At the r2SCAN+rVV10 level, Se4Ta2Ti [C2/m] (remark: the magnetic order is undecided) shows a maximum on-site magnetic moment of 1.01 μ_B, a magnetisation μ0M of 0.11 T, a magnitude of the spin polarisation P at the Fermi energy of 33 % and a FM stabilisation energy against the most favourable competing order of 5 meV per magnetic atom.
At the r2SCAN level, GeMnRu [P-62m] shows a maximum on-site magnetic moment of 3.85 μ_B, a magnetisation μ0M of 1.12 T, a magnitude of the spin polarisation P at the Fermi energy of 48 % and a FM stabilisation energy against the most favourable competing order of 53 meV per magnetic atom.
As measured, O4V2Zn (Fd-3m) has an ordered moment of 0.65 μB (for V, in the slightly tetragonal phase below 51 K, at 1.8 K, by neutron diffraction, on a powder). According to r2SCAN+U, O4V2Zn [I41/a] has a maximum on-site magnetic moment of 1.50 μ_B, a magnetisation μ0M of 0.00 T and a FM stabilisation energy against the most favourable competing order of -27 meV per magnetic atom.
According to r2SCAN, Cu6InO8 [Fm-3m] has a maximum on-site magnetic moment of 0.54 μ_B, a magnetisation μ0M of 0.05 T, a magnitude of the spin polarisation P at the Fermi energy of 5 % and a FM stabilisation energy against the most favourable competing order of -44 meV per magnetic atom.
As measured, Cu4InMn (P63mc) has an ordered moment of 4.5 μB (for Mn, at 22 K, by neutron diffraction). At the r2SCAN level, Cu4InMn [P63mc] shows a maximum on-site magnetic moment of 4.20 μ_B, a magnetisation μ0M of 0.60 T, a magnitude of the spin polarisation P at the Fermi energy of 33 % and a FM stabilisation energy against the most favourable competing order of 50 meV per magnetic atom.
At the r2SCAN+U level, F5K2Mo [Pnma] shows a maximum on-site magnetic moment of 1.68 μ_B, a magnetisation μ0M of 0.00 T and a FM stabilisation energy against the most favourable competing order of -20 meV per magnetic atom.
Experiment gives Co2LaP2 (I4/mmm) an ordered moment of 0.44 μB (for Co, by neutron diffraction, on a polycrystal) and a saturation moment per atom of 0.156 μB (tetragonal, magnetic measurement). At the r2SCAN level, ThCr2Si2-type Co2LaP2 [I4/mmm] (remark: the magnetic order is undecided) shows a maximum on-site magnetic moment of 0.70 μ_B, a magnetisation μ0M of 0.00 T, a magnitude of the spin polarisation P at the Fermi energy of 0.00 % and a FM stabilisation energy against the most favourable competing order of -1 meV per magnetic atom.
At the r2SCAN level, F6NpTl2 [C2/c] (remark: the magnetic order is undecided) shows a maximum on-site magnetic moment of 2.60 μ_B, a magnetisation μ0M of 0.22 T and a FM stabilisation energy against the most favourable competing order of 0.0 meV per magnetic atom.
At the r2SCAN+U level, Gd2MoO6 [C2/c] (remark: the magnetic order is undecided) shows a maximum on-site magnetic moment of 6.84 μ_B, a magnetisation μ0M of 0.00 T and a FM stabilisation energy against the most favourable competing order of -2 meV per magnetic atom.
According to r2SCAN, F6NbRb2 [P-3m1] has a maximum on-site magnetic moment of 0.48 μ_B, a magnetisation μ0M of 0.00 T and a FM stabilisation energy against the most favourable competing order of -2 meV per magnetic atom.
According to HSE06, Ni36O40RhZn3 [P-1] (remark: the magnetic order is undecided) has a maximum on-site magnetic moment of 1.69 μ_B, a magnetisation μ0M of 0.11 T and a FM stabilisation energy against the most favourable competing order of -96 meV per magnetic atom.
At the r2SCAN level, CuSiZr4 [P4/mcc] (remark: the magnetic order is undecided) shows a maximum on-site magnetic moment of 0.07 μ_B, a magnetisation μ0M of 0.07 T, a magnitude of the spin polarisation P at the Fermi energy of 17 % and a FM stabilisation energy against the most favourable competing order of 1 meV per magnetic atom.
At the r2SCAN+U level, CrF4Na [P21/c] shows a maximum on-site magnetic moment of 2.35 μ_B, a magnetisation μ0M of 0.00 T and a FM stabilisation energy against the most favourable competing order of -3 meV per magnetic atom.
At the r2SCAN+U level, Ruddlesden–Popper FFeO3Sr2 shows a maximum on-site magnetic moment of 3.78 μ_B, a magnetisation μ0M of 0.00 T and a FM stabilisation energy against the most favourable competing order of -214 meV per magnetic atom.
According to r2SCAN, Na7Sr8Mn8FeH48 [P1] (remark: the magnetic order is undecided) has a maximum on-site magnetic moment of 2.86 μ_B, a magnetisation μ0M of 0.22 T and a FM stabilisation energy against the most favourable competing order of 0.0 meV per magnetic atom.
At the r2SCAN+U level, GaO5V2 [P-1] shows a maximum on-site magnetic moment of 1.51 μ_B, a magnetisation μ0M of 0.00 T and a FM stabilisation energy against the most favourable competing order of -6 meV per magnetic atom.
At the r2SCAN level, Hg8Cd7TcTe8S8 [P1] (remark: the magnetic order is undecided) shows a maximum on-site magnetic moment of 3.34 μ_B, a magnetisation μ0M of 0.00 T, a magnitude of the spin polarisation P at the Fermi energy of 0.00 % and a FM stabilisation energy against the most favourable competing order of -2 meV per magnetic atom.
According to r2SCAN, CoGaRu6 [P4/mmm] has a maximum on-site magnetic moment of 1.81 μ_B, a magnetisation μ0M of 0.00 T, a magnitude of the spin polarisation P at the Fermi energy of 0.00 % and a FM stabilisation energy against the most favourable competing order of -17 meV per magnetic atom.
According to r2SCAN+rVV10, VSe5 [Cmcm] has a maximum on-site magnetic moment of 1.22 μ_B, a magnetisation μ0M of 0.00 T, a magnitude of the spin polarisation P at the Fermi energy of 0.00 % and a FM stabilisation energy against the most favourable competing order of -9 meV per magnetic atom.
At the r2SCAN+rVV10 level, Gd3OSn [Pm-3m] shows a maximum on-site magnetic moment of 7.11 μ_B, a magnetisation μ0M of 0.00 T, a magnitude of the spin polarisation P at the Fermi energy of 0.00 % and a FM stabilisation energy against the most favourable competing order of -21 meV per magnetic atom.
At the r2SCAN level, S3Th2 [Pnma] (remark: the magnetic order is undecided) shows a maximum on-site magnetic moment of 0.06 μ_B, a magnetisation μ0M of 0.03 T, a magnitude of the spin polarisation P at the Fermi energy of 22 % and a FM stabilisation energy against the most favourable competing order of 2 meV per magnetic atom.
According to r2SCAN, In16MoTi47 [Cm] has a maximum on-site magnetic moment of 1.24 μ_B, a magnetisation μ0M of 0.02 T and a magnitude of the spin polarisation P at the Fermi energy of 4 %.
According to r2SCAN+rVV10, ScZr2Bi [I-4] (remark: the magnetic order is undecided) has a maximum on-site magnetic moment of 0.19 μ_B, a magnetisation μ0M of 0.06 T, a magnitude of the spin polarisation P at the Fermi energy of 24 % and a FM stabilisation energy against the most favourable competing order of 2 meV per magnetic atom.
At the r2SCAN level, CoGd2Ge2 [C2/m] shows a maximum on-site magnetic moment of 7.28 μ_B, a magnetisation μ0M of 0.00 T and a magnitude of the spin polarisation P at the Fermi energy of 0.00 %.
At the r2SCAN+U level, Sc2VO5 [P1] (remark: the magnetic order is undecided) shows a maximum on-site magnetic moment of 1.47 μ_B and a magnetisation μ0M of 0.13 T.
According to r2SCAN, Fe7Hf2 [C2/m] has a maximum on-site magnetic moment of 2.71 μ_B, a magnetisation μ0M of 1.48 T, a magnitude of the spin polarisation P at the Fermi energy of 13 % and a FM stabilisation energy against the most favourable competing order of 80 meV per magnetic atom.
At the r2SCAN level, ScZr3Co2 [Cmme] shows a maximum on-site magnetic moment of 0.90 μ_B, a magnetisation μ0M of 0.00 T and a magnitude of the spin polarisation P at the Fermi energy of 0.00 %.
At the r2SCAN+U level, CaO8V3 [P21/m] (remark: the magnetic order is undecided) shows a maximum on-site magnetic moment of 0.67 μ_B, a magnetisation μ0M of 0.07 T and a FM stabilisation energy against the most favourable competing order of 0.0 meV per magnetic atom.
According to r2SCAN, BiMoO4 [Pnna] (remark: the magnetic order is undecided) has a maximum on-site magnetic moment of 0.48 μ_B, a magnetisation μ0M of 0.13 T, a magnitude of the spin polarisation P at the Fermi energy of 80 % and a FM stabilisation energy against the most favourable competing order of 3 meV per magnetic atom.
According to r2SCAN0, B16O48SbSr7Zr8 [P1] (remark: the magnetic order is undecided) has a maximum on-site magnetic moment of 0.19 μ_B and a magnetisation μ0M of 0.01 T.
At the r2SCAN level, Y7FeAl24O48 [C2] (remark: the magnetic order is undecided) shows a maximum on-site magnetic moment of 3.96 μ_B, a magnetisation μ0M of 0.07 T and a FM stabilisation energy against the most favourable competing order of 0.0 meV per magnetic atom.
At the r2SCAN level, Sc6VO12 [R-3] shows a maximum on-site magnetic moment of 0.11 μ_B, a magnetisation μ0M of 0.06 T, a magnitude of the spin polarisation P at the Fermi energy of 91 % and a FM stabilisation energy against the most favourable competing order of 28 meV per magnetic atom.